Within HSE06, YNiAgZn [R3m] is found to have a wavenumber of the lowest-lying optical phonon at the Brillouin zone centre (negative if imaginary) of 93.89 cm^-1.
ZnO [P3m1] was studied in r²SCAN, where its volume per atom equals 12 Å³ per atom. As measured, ZnO (P63mc) has a volume of 11.90 Å³/atom (293 K, diffraction).